Si₂Ge₃C (Imm2, No. 44)
functional: DFT (PBEsol)
theoretical Vickers hardness (Hv, empirical model): 10.46 GPa
longitudinal wave speed cL in a polycrystal: 6.567 km s⁻¹
aggregate shear-wave velocity VS: 3.943 km s⁻¹
Debye temperature (elastic): 497.6 K

CaTiIr₂Ge (I-4m2, No. 119)
functional: optB88-vdW
density of states within about 0.2 eV of the Fermi energy: 0.704 states/eV per atom

LiZnP (P6₃mc, No. 186)
functional: DFT (PBEsol)
volume per atom: 14.7 Å^3/atom
measured: LiZnP (F-43m): volume = 16.08 Å³/atom (diffraction)

HfNI (P4/nmm, No. 129)
functional: HSE06+D3(BJ)
volume per atom: 20.6 Å^3/atom

tetragonal SrC2 (I4/mmm), -0.5% biaxial strain in the (100) plane
functional: DFT (LDA)
volume per atom: 17.6 Å^3/atom
measured: unstrained SrC2 (I4/mmm): volume = 19.09 Å³/atom (diffraction)

WNbMoAl (P4mm, No. 99)
functional: DFT (PBEsol)
density of states within about 0.2 eV of the Fermi energy: 0.930 states/eV per atom
G_VRH: 63.47 GPa
Hill-averaged Young's modulus: 172.9 GPa
C11: 257.4 GPa
C12: 185.3 GPa
C13: 185.4 GPa

LiMgSeCl (R3m, No. 160)
functional: DFT (r2SCAN)
mean κ_lat (T = 300 K): 5.120 W/m·K
phonon thermal conductivity perpendicular to the c-axis at 300 K: 5.499 W/m·K
c-axis κ_lat at 300 K: 4.362 W/m·K
mean phonon thermal conductivity κph at 300 K, excluding phonon-isotope scattering: 5.264 W/m·K

SrPbFeTaO₆ (F-43m, No. 216)
functional: DFT (PBEsol)
remark: not the ground state
ΔHf: -2.22 eV per atom

HfTiGe2 (R-3m)
functional: optB88-vdW
volume per atom: 18.9 Å^3/atom

α-quartz GeO₂ (P3₁21, No. 152), -3% isotropic strain within the (0001) plane
functional: DFT (r2SCAN)
out-of-plane strain ε⊥ for the (0001) orientation: 1.389 %

HfSnPtSe₆ (R3, No. 146), +2.4% isotropic strain within the (0001) plane
functional: r2SCAN+D3(BJ)
out-of-plane strain ε⊥ for the (0001) orientation: -2.481 %

WMo₅ (P-3m1, No. 164)
functional: AM05
volume per atom: 15.3 Å^3/atom

PrMn₂SiGe (Cmcm, No. 63)
functional: PET-OMat-S (machine-learned potential)
ΔHf: -0.53 eV per atom

SnPb₃C₂Ge₂ (Pmm2, No. 25), +1.6% biaxial strain parallel to (001), zero out-of-plane strain
functional: r2SCAN+SOC
density of states within about 0.2 eV of the Fermi energy: 0.247 states/eV per atom
strain energy: 5.292 meV per atom
mean in-plane normal stress in the tension-positive convention: 2.097 GPa

V₄CrFe (P4/mmm, No. 123), -1% isotropic strain within the (001) plane
functional: DFT (PBEsol)
frequency of the lowest Γ-point optical mode (negative values denote imaginary frequencies): 122.8 cm-1

Ru₅Ge (P2/m, No. 10), -1% [010] uniaxial strain
functional: hybrid DFT (HSE06)
remark: without LO-TO splitting
top zone-centre optical mode: 273 cm-1

LiCuAl₂O₄ (R-3m, No. 166), 1:1 superlattice
functional: hybrid DFT (HSE06)
volume per atom: 9.8 Å^3/atom

epsilon-TiO, -2.4% isotropic strain within the (10-10) plane
functional: DFT (r2SCAN)
frequency of the lowest Γ-point optical mode (negative values denote imaginary frequencies): 261.5 cm-1

MnS (I-4m2)
functional: DFT (PBEsol)
volume per atom: 19.2 Å^3/atom
measured: MnS (F-43m): volume = 21.95 Å³/atom (diffraction)

GeBi2Se4 (R3m)
functional: rVV10
frequency of the lowest Γ-point optical mode (negative values denote imaginary frequencies): 31.37 cm-1

BaBi₂O₄ (C2/m, No. 12)
functional: HSE06+D3(BJ)
computed bandgap: 3.67 eV

4H-Ag (P6₃/mmc, No. 194), +1.2% [11-20] uniaxial strain
functional: DFT (r2SCAN)
volume per atom: 17.4 Å^3/atom
measured: unstrained Ag (P63/mmc): volume = 18.04 Å³/atom (diffraction)

SC16 GaAs (Pa-3, No. 205), +3% [001] uniaxial strain
functional: GFN1-xTB (tight binding)
remark: without LO-TO splitting
top zone-centre optical mode: 226 cm-1
measured: unstrained GaAs (F-43m): highest zone-centre phonon = 267.5 cm⁻¹ (zone-centre TO phonon)

RbBrF2 (P63/mmc), +2.25% shear strain between [0001] and [1-100]
functional: DFT (r2SCAN)
strain energy: -0.064 meV per atom
shear stress τ: -0.029 GPa